First-principles data

Formula & Space group & Case & Functional & Remark & Result & lab value \\
\hline
Cs$_{2}$RbTlCl$_{4}$ & I4/mmm, tetragonal & - & PET-OMat-S+D3(BJ) (machine-learned potential) & - & ΔE$_{f}$ -1.95 eV atom⁻¹ & - \\
YGaOSe$_{2}$ & P4/nmm, tetragonal & - & PBEsol & - & CBM effective mass 0.71 mₑ & - \\
Ga$_{2}$AlSb$_{2}$As & Imm2, orthorhombic & - & r2SCAN & - & calculated band gap 0.99 eV & - \\
MoPt$_{3}$ & I4/mmm, tetragonal & - & LDA & - & density of states within about 0.2 eV of the Fermi energy 0.753 states/eV per atom; average Fermi velocity 4.358 10⁵ m/s & - \\
RbYSSe & R3m, rhombohedral & - & HSE06 & - & calculated band gap 2.97 eV & - \\
ZrCu$_{2}$Ga & Fm$\bar{3}$m, cubic & - & optB88-vdW & - & density of states within about 0.2 eV of the Fermi energy 0.307 states/eV per atom; average Fermi velocity 7.292 10⁵ m/s & - \\
Ba2WO5 & Pnma & +1% uniaxial strain along [001] & PET-MAD-S 1.6 (machine-learned potential) & - & strain energy per atom 0.562 meV per atom; uniaxial tensile stress (negative in compression) 1.156 GPa & - \\
Ba2ZnO3 & Cmc21 & - & PET-OMat-S (machine-learned potential) & without LO-TO splitting & maximum zone-center phonon frequency (no LO-TO splitting) 589 cm^-1 & - \\
SrCaTe6 & P-4 & - & r2SCAN & - & CBM effective mass 0.32 mₑ & - \\
HfZrP$_{2}$S$_{2}$ & Imm2, orthorhombic & - & r2SCAN & without LO-TO splitting & maximum zone-center phonon frequency (no LO-TO splitting) 421 cm^-1 & - \\
Na3LiH4Se4 & P1 & - & PBEsol & - & total (electronic + ionic) dielectric constant 5.5 & - \\
Ca$_{3}$MgPBiI$_{2}$ & Pm, monoclinic & - & TM & - & calculated direct band gap 0.562 eV & - \\
rhombohedral perovskite LaAlO$_{3}$ & - & -1.2% uniaxial strain along [1-100] & PBEsol & - & strain energy per atom 0.609 meV per atom; uniaxial tensile stress (negative in compression) -2.498 GPa & - \\
Al$_{3}$BN$_{2}$As$_{2}$ & Cm, monoclinic & - & r2SCAN & - & calculated band gap 0.17 eV & - \\
tetragonal KNbO$_{3}$ & - & -2% uniaxial strain along [001] & r2SCAN & - & lowest zone-center optical phonon frequency (negative if imaginary) -167.7 cm^-1; direction-averaged optical dielectric constant 5.294; n$_{avg}$ (long-wavelength limit, mean over directions) 2.301; extraordinary minus ordinary refractive index -0.161 & unstrained KNbO3 (Amm2): electronic permittivity 4.5 (single crystal, at 1060 nm, square of refractive index at 1.06 um), refractive index 2.3; unstrained KNbO3 (orthorhombic, Amm2): size of the birefringence 0.1789 (single crystal, at 532 nm) \\
GeSn$_{2}$ & P3m1, trigonal & +4.5% uniaxial strain along [0001] & r2SCAN & - & unit-cell edge length a 4.406 Å; c-axis lattice parameter 22.82 Å; mass density 5.368 g/cm3; mean distance to the closest neighbouring atom 2.717 Å; shortest Sn–neighbor distance in the first coordination shell 2.708 Å; maximum first-shell Sn–neighbour separation r$_{max}$ 2.916 Å & - \\
RbCO$_{3}$ & R$\bar{3}$c, rhombohedral & -3.6% biaxial strain in the (11-20) plane & HSE06 & - & V/N 20.0 A^3/atom & unstrained RbCO3 (P21/c): volume 15.37 Å³/atom (diffraction) \\
Ni$_{2}$Sn & P4/nmm, tetragonal & - & r2SCAN & - & V/N 14.1 A^3/atom & - \\
RbNa$_{2}$BN$_{2}$ & I4/mmm, tetragonal & - & PET-MAD-S 1.6 (machine-learned potential) & - & elastic stiffness c44 10.59 GPa; isotropic Poisson ratio (VRH) 0.315; longitudinal wave velocity of the polycrystalline aggregate 4.822 km s⁻¹; S-wave velocity of the polycrystalline material 2.504 km s⁻¹; Θ$_{D}$ (elastic) 333.9 K & - \\
Pb$_{2}$BiNbO$_{6}$ & R3, rhombohedral & - & N12-SX & - & calculated band gap 3.26 eV & - \\
ZnTaNO$_{2}$ & I4/mcm, tetragonal & - & mBEEF & - & calculated band gap 0.41 eV & - \\
TiNbCuAl$_{5}$ & P4/mmm, tetragonal & - & r2SCAN & - & density of states within about 0.2 eV of the Fermi energy 0.685 states/eV per atom & - \\
TiTa$_{2}$W$_{3}$ & P4/mmm, tetragonal & - & optPBE-vdW & - & lowest zone-center optical phonon frequency (negative if imaginary) 61.51 cm^-1 & - \\
SrNiF$_{6}$ & R$\bar{3}$, rhombohedral & - & PBEsol+U & - & total (electronic + ionic) dielectric constant 6.6 & - \\
CuAgSn & P4/nmm, tetragonal & on the lattice of CuInSn & r2SCAN+rVV10 & - & calculated band gap 0.00 eV & - \\
Zr$_{2}$AgGa & Pmm2, orthorhombic & - & PBEsol & - & mass density 7.965 g/cm3; mean distance to the closest neighbouring atom 2.885 Å; unit-cell edge length a 3.065 Å; b-axis lattice constant 4.875 Å; c-axis lattice parameter 5.023 Å; mean bond length between the Ga site and its 12 nearest neighbours 2.982 Å & - \\
Ca$_{2}$N$_{2}$F & C2/c, monoclinic & +2% biaxial strain in the (001) plane, other dimensions held & HSE06 & - & calculated band gap 0.00 eV & - \\
Ba$_{3}$Mg$_{3}$Sb$_{2}$AsH$_{3}$ & R3, rhombohedral & - & PET-MAD-S 1.6 (machine-learned potential) & - & compression modulus 35 GPa & - \\
PdGaAl & F-43m & - & HISS & - & V/N 17.1 A^3/atom & - \\
MgHg$_{2}$Te$_{3}$ & Imm2, orthorhombic & at 6 GPa & HSE06 & - & maximum first-shell Hg–neighbour separation r$_{max}$ 2.746 Å; dilatation ΔV/V -11.04 % & - \\
Cu$_{2}$Si & P$\bar{6}$2m, hexagonal & - & r2SCAN & - & ΔE$_{f}$ 0.03 eV atom⁻¹ & - \\
SrIrZn$_{2}$ & R3m, rhombohedral & -4.5% biaxial strain in the (0001) plane, other dimensions held & r2SCAN & - & lowest zone-center optical phonon frequency (negative if imaginary) 45.62 cm^-1 & - \\